DFT results

r²SCAN gives MgIr4Al3 (Cmmm, no. 65) a volume of 13.6 Å³ per atom. Boltzmann equation in PET-MAD, on a structure that the potential relaxed and DFT didn't predicts that Be3CrO6 (P31m, no. 157) (temperature: 300) has a share of the lattice thermal conductivity that is tunnelling between modes at 300 K by the Boltzmann equation in a learned potential of 5 %, a share of the heat-carrying phonons' scattering that is by four-phonon collisions at 300 K by the Boltzmann equation in a learned potential of 7 % and a free path beyond which half of the heat is carried at 300 K by the Boltzmann equation in a learned potential of 30.3 nm. r²SCAN predicts that Na3NbO4 (sodium orthoniobate) (P1, no. 1) (remark: without LO-TO splitting) has a highest zone-center phonon of 771 cm⁻¹. r²SCAN predicts that Sc2Ti2ON3 (R-3m, no. 166) has a formation energy of -2.35 eV per atom. r2SCAN+rVV10 gives ZrCl4 (P2/c) (remark: without LO-TO splitting) a highest zone-center phonon of 405 cm⁻¹. r²SCAN predicts that BiSbO3 (P4_1, no. 76) has a density of 7.83 g/cm³, an energy above competing phases of 31 meV/atom and a cohesive energy of 4.01 eV/atom. r2SCAN+rVV10 gives LuSc2Tc (P4/mmm, no. 123) a magnetic moment of 0.00 μB per atom. r²SCAN predicts that NbO(PO4) (P4/n) has a static dielectric constant of 11.1. r2SCAN+rVV10 gives Ca2CuO3 (dicalcium cuprate) (Immm, no. 71) a volume of 12.3 Å³ per atom. Experimentally, it has a volume of 12.56 Å³/atom (diffraction). r2SCAN with independent particles and HSE06's gap gives Zn6Ge3Se5S7 (P222_1, no. 17) an electronic permittivity by independent particles of 6.27, a spread of the onset of absorption between polarisations of 0.06 eV, a limiting solar efficiency of a film 500 nm thick of 10.1 % and an absorption coefficient at 589 nm of 0.00 per μm. r²SCAN gives TiGa2Si (I4/mmm, no. 139) a formation energy of -0.29 eV per atom. derived from HSE06 and from r2SCAN's bands with HSE06's correction to the gap (with spin-orbit coupling) gives KAuS (Cmcm) (temperature: 300, carriers: holes, doping: 19) a calculated band gap with spin-orbit coupling of 2.99 eV.